First-principles data

According to PBE0, GeSi₂ (P3m1, trigonal) has a calculated band gap of 1.96 eV.
At the LDA (VWN) level, Al₂MoTi (Amm2, orthorhombic) shows a density of states within about 0.4 eV of the Fermi level of 0.777 states/eV per atom.
At the PET-MAD-S 1.6 (machine-learned potential) level, a sheet of HfWTe₄ shows a formation energy of -0.42 eV/atom.
At the DFT-LDA level, GaP (R-3m) shows a volume of 19.7 Å³/atom. When GaP (F-43m) is measured, the volume is 20.24 Å³/atom (diffraction).